According to r²SCAN+D3(BJ), Bi2TaNbO8 (P2) (remark: doubtful: it includes the strain energy of another functional's geometry) has a formation energy per atom of -2.37 eV per atom.

At the PBEsol+DMFT level, Zr3Ir6Fe2Co (C2/m) shows a maximum long-time d-shell magnetic moment in the paramagnetic phase of 1.825 μ_B, a max. d-shell μ_inst of 2.344 μ_B and a QP mass enhancement of 2.853.

According to HSE, K4CuP2S8 (P-1, no. 2) has a largest single-site spin moment (m_max) of 0.447 μ_B.

At the DFT-LDA level, MoCu2Al (P63/mmc, no. 194) shows a magnetization M of 0.03 μB per atom.

According to Tersoff (force field), zinc-blende GaAs (F-43m) (+1.5% uniaxial strain along [001]) has a strain energy Es of 1.543 meV atom⁻¹ and a uniaxial stress σ (positive in tension) of 1.474 GPa.

At the optB88-vdW level, NaLi2MoF6 (R-3, no. 148) (uniaxial [0001] strain of -1.5%) shows a calculated energy band gap of 1.95 eV.

According to r²SCAN+SOC, Rb2AgBi (Cmcm) has a formation energy per atom of -0.40 eV per atom.

At the r²SCAN level, CdZn4S4Se (I-4m2, no. 119) shows a harmonic average of the effective mass of holes over crystal directions of 0.388 m_e.

At the DFT-LDA level, β-indium monoselenide (uniaxial [11-20] strain of +0.5%) shows a cell volume per atom of 28.5 Å3/atom.

According to SevenNet-l3i5 (machine-learned potential), K2CuGaF6 (C2/m, no. 12) has a cell volume per atom of 19.0 Å3/atom.

At the HSE12s level, TaGe2 (P6222) shows a lowest optical-branch frequency at the BZ center (negative for an imaginary mode) of 69.12 1/cm.

According to DFT-LDA, B1 lead selenide (uniaxial strain ∥ [111]: -3.6%, transverse dimensions constant) has a lowest optical-branch frequency at the BZ center (negative for an imaginary mode) of 69.82 1/cm.

At the GGA-PBEsol level, Rb3BAs2 (C2/c, no. 15) (under +5.4% shear between [001] and [010]) shows an ε(0) of 9.4.

According to GGA-PBEsol, SrSn4Se2S3 (Imm2, no. 44) (remark: doubtful: the cell and its end members may not have kept one structure) has an excess enthalpy over a mechanical mixture of Immm SrSn4Se5 and Immm SrSn4S5 of 5.472 meV atom⁻¹.

According to GGA-PBEsol, RuRhPt2 (P4/mmm) has a θD from the mean sound velocity of 397.8 K.

At the revTPSS level, PbGe2SSeTe (I4mm) shows an average electron effective mass of 0.27 m_e.

According to MS2, RbSrCO3F (P-6m2, no. 187) has a cell volume per atom of 16.6 Å3/atom. As measured, RbSrCO3F (P-6m2) has a volume of 16.65 Å³/atom (293 K, diffraction).

At the HSE06+D3 level, tetragonal CHN (remark: without LO-TO splitting) shows a top zone-centre optical mode of 3207 1/cm.

At the GGA-PBEsol level, Ti2MoNi (P4/mmm, no. 123) shows a cell volume per atom of 14.2 Å3/atom.

At the DFT-LDA level, LaTeF (P4/nmm, no. 129) shows a calculated energy band gap of 0.65 eV.

At the r²SCAN level, MgGdPtGe2 (I-4m2, no. 119) shows a polycrystalline shear wave velocity of 2.502 km s⁻¹ and a θD from the mean sound velocity of 311.4 K.

At the M08-SO level, Hf2ZrSnSe8 (P3m1, no. 156) (under +1.2% shear between [11-20] and [0001]) shows a calculated minimum direct band gap of 3.665 eV.

According to DFT-LDA, Rh2Au3 (I4/mmm) (remark: doubtful: it includes the strain energy of another functional's geometry) has a formation energy per atom of 0.22 eV per atom.

According to HSE, HfZr2O (Cmmm, no. 65) has a cell volume per atom of 17.5 Å3/atom.

At the r²SCAN-L level, Y2SiSe (R-3m, no. 166) shows a formation energy per atom of -1.45 eV per atom.

According to r²SCAN, Y2LaInO (P4/mmm, no. 123) (with the lattice vectors of Y2ScInO) (remark: doubtful) has a ρc (phonon-limited, 300 K) of 40.37 μΩ·cm.

According to GGA-PBEsol, Au2HgSiTe4 (I-42m, no. 121) has a lowest optical-branch frequency at the BZ center (negative for an imaginary mode) of 15.79 1/cm.

According to r²SCAN, MoNi2Cu (P4/mmm, no. 123) has a ρλ product along [001] of 9.211 10⁻¹⁶ Ω m².

At the r²SCAN+rVV10 level, CdMgTe2 (Pmm2, no. 25) shows a formation energy per atom of -0.77 eV per atom.

At the GGA-PBEsol level, CoIrGe2 (Pmn21) shows an electronic DOS in a window of about ±0.4 eV centered on the Fermi energy of 0.764 states/eV per atom, a VRH shear modulus G of 56.48 GPa, a Hill-averaged Young's modulus of 152.5 GPa, a maximum zone-centre vibrational frequency of the computational cell of 288.2 1/cm, an excess enthalpy over a mechanical mixture of Pnma CoGe and Pnma IrGe of 15.17 meV atom⁻¹ and an isotropic Poisson ratio (VRH) of 0.350.

At the HSE level, LiNbRhTl (F-43m, no. 216) shows a calculated energy band gap of 1.33 eV.

According to SevenNet-0 (machine-learned potential), KLi2Bi (Pmmn) has a VRH shear modulus G of 7.71 GPa, a Hill-averaged Young's modulus of 20.27 GPa, a maximum zone-centre vibrational frequency of the computational cell of 349.9 1/cm, an isotropic Poisson ratio (VRH) of 0.314, a longitudinal sound velocity vl (polycrystalline) of 2.756 km s⁻¹ and a polycrystalline shear wave velocity of 1.434 km s⁻¹.